Computed values

Crystal	Symmetry	System	Method	Remark	Result	experiment
Cd2P3Cl	C2/c	-	HSE06@PBE	-	calculated band gap 1.84 eV	band gap = 1.87 eV (powder)
In2SeS	Pmn21	(100) surface, 4.0 Å film	LDA	-	E_vac − E_VBM 5.69 eV	-
ordered In0.8Ga0.2Sb	No. 119	(1 0 0) slab, 9.3 Å thin film	HSE06	-	conduction band minimum below the vacuum level 3.69 eV	-
AuCuSn8	No. 21	-	PET-OMat-S (machine-learned potential)	without LO-TO splitting	highest Γ-point phonon frequency 150 1/cm	-
dolomite-type SrB2SnO6	-	bismuth replacing tin, 1 of 4 replaced	r2SCAN	-	total spin moment per cell 1 μ_B; largest on-site spin moment 0.130 μ_B	-
HfO2	P42/nmc	-	AM05	-	calculated band gap 4.55 eV	HfO2 (phase not stated): band gap = 5.5 eV (bulk)
ordered In0.4Al0.6As0.8P0.2	No. 44	-	PBEsol	-	mean bond length at the As site for 4-fold coordination 2.535 Å	-
MgCd2ZnS4	P3m1	neutral S vacancy (next to 1 Mg and 3 Zn), 32-atom cell, from the pure elements	PBE	doubtful: it includes the strain energy of another functional's geometry	formation enthalpy 3.97 eV	-